Computed values

According to a fit to the RPA's screening (on r2SCAN's bands), CHA-type SiO2 has a screening parameter μ of 1.22 Å⁻¹.
At the r2SCAN+U level, Mn1 O4 S1 in P-1 shows a volume of 12 Å3/atom. Experiment gives Mn1 O4 S1 (Cmcm) a volume of 12.09 Å³/atom (diffraction).
According to r²SCAN, Be2 Pt1 S3 in P42/mmc has a volume of 16 Å3/atom.
At the r²SCAN level, CrZr2NbN4 in P4/mmm shows a total magnetic moment per atom of 0.4 μB/atom.
According to r2SCAN+rVV10, Au1 Cs5 P2 in P63/mmc has a density ρ of 4.87 g/cm^3 and an E_coh of 2.34 eV atom⁻¹.
At the GGA-PBEsol level, Cu3 N1 Ni1 in Pm-3m shows a volume of 11 Å3/atom.
According to r²SCAN, Al3 B1 O6 in P21 has an E_f of -3.1 eV atom⁻¹.
At the r2SCAN+U level, Ca7 F20 Mn3 in P21/c shows a volume of 13 Å3/atom.
At the DD-RSH-CAM with spin-orbit coupling level, LaOF in P-62m shows a theoretical E_gap of 5.6 eV.
According to r2SCAN+U, FeTaO4 in C2/m has a current spin polarization P (maximized over direction) of 0.0 %, a max. AM spin splitting of 0.00 eV and an avg. altermagnetic splitting ΔE_avg of 0.000 eV.
According to r²SCAN, Pd3S4Cl2 in C2/m has a total magnetic moment per atom of 0.0 μB/atom.
According to GGA-PBE, Li3 Nd1 Sb2 in P-3m1 has a density ρ of 5.06 g/cm^3, an energy above the lowest-energy combination of other phases of -27 meV atom⁻¹ and a D(EF) of 0.06 per eV per atom.